First-principles data

At the HSE06 level, ZrTiCu in Cmmm shows a calculated bandgap energy of 0.0 eV.

According to RPA@r²SCAN, RuSiO4 in Cmmm has a formation enthalpy of -1.9 eV/atom.

At the HSE06+BSE level, Y2CrAlO6 in P4/mmm (remark: not the ground state) shows an E_b (lowest direct exciton) of 2.288 eV.

At the r2SCAN level, Ca2MgNi4Ga3 in P-4m2 shows a crystallographic density D_x of 5.383 g cm⁻³, a mean distance to the closest neighbouring atom of 2.545 Å, a unit-cell edge length a of 4.148 Å, a unit-cell edge length c of 9.832 Å and a mean first-shell distance at the Ga site of 2.409 Å.

At the LDA level, Nb3Ir in Pm-3n (+1% uniaxial strain along [111]) shows a DOS near E_F (about ±0.2 eV) of 0.694 states/eV per atom.

According to PBEsol, Sn4ZnTe5 in I4/mmm has a formation enthalpy of -0.2 eV/atom.

According to HSE06+D3, C10H7F2N3O in P-1 (at 1 GPa) has a unit-cell edge length a of 4.624 Å, a unit cell dimension b of 9.597 Å, a unit-cell edge length c of 10.30 Å, a crystallographic density D_x of 1.690 g cm⁻³, a mean distance to the closest neighbouring atom of 1.185 Å and a shortest bond length from N to its first coordination sphere of 1.317 Å.

According to r2SCAN, Mg2SiO4 in P-3m1 (-0.75% uniaxial strain along [1-100]) has a unit-cell edge length a of 5.897 Å, a unit-cell edge length c of 4.778 Å, a crystallographic density D_x of 3.231 g cm⁻³, a mean distance to the closest neighbouring atom of 1.764 Å, a shortest bond length from O to its first coordination sphere of 1.616 Å and a longest O bond length in the first coordination shell of 1.656 Å. In experiments on unstrained Mg2SiO4 (Pnma), the density is 3.222 g/cm³ (300 K).

According to PET-OMat-S (machine-learned potential), NaNbS2 in P-6m2 (-3% biaxial strain in the (0001) plane) has a cell volume per atom of 17 Å^3/atom. Experimentally, unstrained NaNbS2 (P63/mmc) has a volume of 17.81 Å³/atom (diffraction).

At the r²SCAN+D3(BJ) level, CS2 in P4_2/mnm ((001) in-plane biaxial strain of +1.5%) (remark: doubtful) shows an effective mass of electrons of 1.47 m_e.

At the MS1 level, Hf4BP3 in Pm-3m (at 6 GPa) shows a DOS near E_F (about ±0.2 eV) of 0.332 states/eV per atom.

At the PBEsol level, Ta3Nb2CrC6 in P3m1 shows a unit-cell edge length a of 3.127 Å, a unit-cell edge length c of 15.00 Å, a crystallographic density D_x of 11.15 g cm⁻³, a mean distance to the closest neighbouring atom of 2.182 Å, a shortest bond length from C to its first coordination sphere of 2.103 Å and a longest C bond length in the first coordination shell of 2.235 Å.

According to OFR2, V7Cu in I4/mmm has a DOS near E_F (about ±0.2 eV) of 1.185 states/eV per atom.

According to r2SCAN, zinc-blende MgSe in F-43m has a bulk modulus B of 48 GPa. Experimentally, MgSe (Fm-3m) has a bulk modulus of 62.8 GPa (powder, energy-dispersive X-ray diffraction under pressure).

According to HSE06, beta-Ge3N4 in P6_3/m (+3% (11-20) biaxial strain, out-of-plane dimension fixed) has a mean distance to the closest neighbouring atom of 1.862 Å, a shortest bond length from Ge to its first coordination sphere of 1.855 Å and a longest Ge bond length in the first coordination shell of 1.880 Å.

At the EAM (force field) level, CoCu7 in P-6m2 shows a lowest zone-center optical phonon frequency (negative if imaginary) of 97.60 1/cm.

According to HSE06, Pb4Nb2O9 in P6_3/m has a crystallographic density D_x of 7.942 g cm⁻³, a mean distance to the closest neighbouring atom of 2.104 Å, a unit-cell edge length a of 5.917 Å, a unit-cell edge length c of 15.98 Å and a mean first-shell distance at the Pb site of 2.719 Å.

According to HSE06, TaMoSi3C5 in P3m1 (remark: doubtful: it includes the strain energy of another functional's geometry) has a formation enthalpy of 0.0 eV/atom.

According to PBEsol, ScPTe in P4/nmm (in the ScAsTe lattice) has a DOS near E_F (about ±0.2 eV) of 0.396 states/eV per atom.

According to MACE-MPA-0 (machine-learned potential), BaOsGeO6 in P-31c has a formation enthalpy of -1.9 eV/atom.

At the MACE-MPA-0 (machine-learned potential) level, CsScS2 in P6_3/mmc shows a bulk modulus B of 47 GPa.

At the SevenNet-0 (machine-learned potential) level, MoPdTe4 in P2_1/c shows a lowest zone-center optical phonon frequency (negative if imaginary) of 36.95 1/cm.

According to PBEsol+DMFT, WMoSe4 in Cmm2 has a highest long-lived on-site d-electron moment in the paramagnetic (PM) phase of 0.049 μB and a maximum equal-time d-shell moment of 1.750 μB.

At the LDA level, Ag3Au3O4 in R-3m (+3.6% strain applied along the [0001] axis) shows a calculated bandgap energy of 0.0 eV.